Simulation summary

According to DFT (PBEsol), TiVC2 in P4/mmm has an elastic Debye temperature of 976.1 K. According to DFT (PBEsol), Ca$_2$GeO$_4$ in P2$_1$/c has an elastic Debye temperature of 425.2 K. At the DFT (r2SCAN) level, VTaC$_2$ in P4/mmm (at the lattice parameters of TaNbC$_2$) shows an elastic Debye temperature of 623.3 K. When Ag (Fm-3m) is measured, the Debye temperature is 227 K (from the heat capacity). At the PET-OMAD-S (machine-learned potential) level, 4H hexagonal Ag (initial structure: P63/mmc) shows an elastic Debye temperature of 265.5 K. According to DFT (PBE), VTiC in R3m has an elastic Debye temperature of 432.9 K. Measurements on C (Fd-3m) find a Debye temperature of 2230 K (diamond). At the DFT (PBE) level, C in Fd$\bar{3}$m shows an elastic Debye temperature of 2193 K. According to DFT (PBEsol), AlInCdO$_4$ in R3m has an elastic Debye temperature of 365.4 K. At the DFT (r2SCAN) level, SrH2 in Pnma (on the lattice of BaH2) shows an elastic Debye temperature of 272.4 K. At the MACE-MPA-0 (machine-learned potential) level, TaSbO$_5$ in P1 (P1 site ordering, fraction of unlike pairs = 67%) shows an elastic Debye temperature of 489.8 K. According to DFT (PBEsol), GaIn$_2$Sb$_2$As in Imm2 (remark: doubtful) has an elastic Debye temperature of 220.0 K. At the DFT (PBE) level, CSi5 in P3m1 shows an elastic Debye temperature of 642.4 K. At the MACE-MPA-0 (machine-learned potential) level, Al$_2$GaBSb$_4$ in Pmm2 shows an elastic Debye temperature of 247.6 K.